Computed values

GaAl5N6(10-10) in P31m, 14.1 Å film; HSE06@PBE; theoretical band gap 4.2 eV
AlGaO3(11-20) in R3c, 7.4 Å film; HSE06@PBE; theoretical band gap 3.8 eV [lab value: AlGaO3 (alloy, R-3c): band gap = 6.45 eV (film, XPS energy-loss onset)]
Ge3Si3N8 in P-6, neutral Si_Ge, 42-atom cell; PBEsol; avg. 1NN radial relaxation around the defect (+ outward, − inward) -0.083 angstrom; greatest distance moved by any host atom 0.095 angstrom
CuO(1 0 1) in P42/mmc, 10.3 Å film; PBE; mean density of states in a window of roughly ±0.2 eV centred on EF 0.621 states/eV per atom
TaAlO4(1 0 0) in I-4m2, 5.7 Å film; LDA; average distance from each atom to its closest neighbor 1.837 angstrom; film thickness t from the outermost nuclear positions 4.533 angstrom; shortest nearest-neighbor distance 1.721 angstrom
Ta2GaC MAX phase in P63/mmc, B substituting for C, 1 in 8; WC; mean density of states in a window of roughly ±0.4 eV centred on EF 0.340 states/eV per atom
ZnBe3O4(1 1 0) in Amm2, 5.1 Å film; PBEsol; VBM depth below vacuum 6.4 eV
Ti2NaO3 in P-3m1, F_O (6-fold site), 16.7% F; TPSS; mean density of states in a window of roughly ±0.4 eV centred on EF 0.597 states/eV per atom
Cu3Au-type SnPd3(1 1 1), 7.0 Å film; PBE; average distance from each atom to its closest neighbor 2.818 angstrom; film thickness t from the outermost nuclear positions 4.652 angstrom; shortest nearest-neighbor distance 2.811 angstrom
2H β-GaSe, two-dimensional (2D) nanosheet, 3 layers; PBE+D3(BJ); VBM depth below vacuum 5.3 eV [lab value: GaSe (P-6m2): ionisation energy = 5.4 eV (ultraviolet photoemission in ultrahigh vacuum)]
Pt2SSe2Te in P3m1, Cl_Te, 25% Cl; rev-vdW-DF2; mean density of states in a window of roughly ±0.4 eV centred on EF 0.295 states/eV per atom
MgTe3(1 0 0) in P-421m, 15.5 Å film; PBEsol (remark: doubtful: the cells may differ in a second way, such as a distortion that only some of them made, so their differences needn't come from the stated change); E_surf -0.1 J/m2
AlAuLi2As2 in R3m; revPBE+D3(BJ); theoretical band gap 0.0 eV
TiFe in Pm-3m; r²SCAN; mean density of states in a window of roughly ±0.4 eV centred on EF 0.261 states/eV per atom
InSc2N3 in P-3m1; PBE; theoretical band gap 1.1 eV
L11 PtPd in R-3m, (11-20) surface, 5.6 Å film; PBE; E_surf 1.8 J/m2
Mg2GeSiN4 in Pc, C_N (site 3 of 4), 1 in 16; PBE; theoretical width of the largest electronic gap close to EF 2.144 eV; theoretical energy gap between occupied and unoccupied states 0.808 eV
4H-SnSe2 in P63mc, under -3% of biaxial strain in the (0001) plane; B3LYP; theoretical width of the largest electronic gap close to EF 1.252 eV; theoretical energy gap between occupied and unoccupied states 1.252 eV [lab value: unstrained SnSe2 (phase not stated): band gap = 1.0 eV (single crystal, indirect, forbidden transitions, optical absorption)]
YN in P63/mmc, neutral V_Y, 48-atom cell; r²SCAN; avg. 1NN radial relaxation around the defect (+ outward, − inward) 0.267 angstrom; greatest distance moved by any host atom 0.311 angstrom
Ge2SSe in P21/m; WC; hole effective mass (harmonic mean over directions) 0.452 m_0
monoclinic ZrO2 in P21/c; PBEsol; Zr–neighbour distance averaged over the 7 closest atoms 2.153 angstrom
Hf2Si2PI in P4mm, neutral V_Si, 24-atom cell, from the pure elements; PBEsol; ΔEf 2.4 eV
GaAl2 in C2/m, (100) surface, 7.0 Å film; r²SCAN+D3(BJ) (remark: doubtful); mean density of states in a window of roughly ±0.2 eV centred on EF 0.353 states/eV per atom
Zn2Cs2Cl3Br3 in P-6m2; PET-OMAD-S (machine-learned potential); stiffness matrix element C44 2.70 GPa; highest zone-center phonon frequency of the computed cell 250.6 1/cm
HfMoC in P3m1; PET-OMat-S (machine-learned potential); shear modulus (VRH average) 82.86 GPa; polycrystalline Young's modulus (Hill) 218.1 GPa; stiffness matrix element C11 360.8 GPa; stiffness matrix element C12 106.3 GPa; stiffness matrix element C13 124.4 GPa; stiffness matrix element C33 348.5 GPa
thortveitite-type In2Ge2O7(1 1 0) in C2/m, 15.9 Å film; HSE06@PBE; electron affinity 5.6 eV
NiCo2Si6(11-20) in P-3m1, 5.6 Å film; PBEsol; mean density of states in a window of roughly ±0.2 eV centred on EF 0.519 states/eV per atom
CdSiCS(11-20) in P3m1, 10.0 Å film; PBEsol; average distance from each atom to its closest neighbor 2.035 angstrom; film thickness t from the outermost nuclear positions 9.662 angstrom; shortest nearest-neighbor distance 1.781 angstrom
CdY2P2Br2 in R3m; PBEsol; enthalpy of formation -1.2 eV per atom
Sn4Se7S in P1; PET-MAD-S 1.6 (machine-learned potential); shear modulus (VRH average) 11.03 GPa; polycrystalline Young's modulus (Hill) 26.90 GPa; highest zone-center phonon frequency of the computed cell 335.2 1/cm; energy relative to the composition-weighted average of SnS2 and SnSe2 in their I-42d forms 0.894 meV per atom; Poisson's ratio (Voigt–Reuss–Hill average) 0.219; aggregate compressional wave velocity VP 2.553 km/s
MoTe2 in P21/m, two-dimensional (2D) nanosheet, 1 layer; LDA; cleaving energy 0.3 J/m2
TiZrN2 in P4/mmm; PBE; volume 11 Å^3/atom